Calculated properties

At the PBEsol level, ordered Ga0.5Al0.5P0.25As0.75 (space group Fmm2) (+1.5% biaxial strain in the (001) plane) (remark: without LO-TO splitting) shows a highest Γ-point phonon frequency of 404 1/cm.
At the HSE06+D3 level, LaH2I (space group P-3m1) (remark: without LO-TO splitting) shows a highest Γ-point phonon frequency of 1058 1/cm.
According to LDA, delafossite AgAlO2 (space group R-3m) (remark: without LO-TO splitting) has a highest Γ-point phonon frequency of 718 1/cm. When it is measured, the highest zone-centre phonon is 711 cm⁻¹ (3-layer polytype, powder, Raman).
At the r2SCAN+rVV10 level, PdTeO3 (space group P21/m) (+0.5% biaxial strain in the (001) plane) (remark: without LO-TO splitting) shows a highest Γ-point phonon frequency of 703 1/cm.
According to PBEsol+D3(BJ), AuCuIn2O4 (gold copper indium oxide) (space group P-6m2) (at 4 GPa) (remark: without LO-TO splitting) has a highest Γ-point phonon frequency of 732 1/cm.
At the HSE06 level, LaFe2Ge2 (space group I4/mmm) (+0.8% uniaxial strain along [100]) (remark: without LO-TO splitting) shows a highest Γ-point phonon frequency of 336 1/cm.
At the PBEsol level, TiCuAl4 intermetallic (space group P4/mmm) (remark: without LO-TO splitting) shows a highest Γ-point phonon frequency of 331 1/cm.
At the r2SCAN level, CsRbTe (cesium rubidium telluride) (space group P4/nmm) (+3% biaxial strain in the (001) plane, other dimensions held) (remark: without LO-TO splitting) shows a highest Γ-point phonon frequency of 75 1/cm.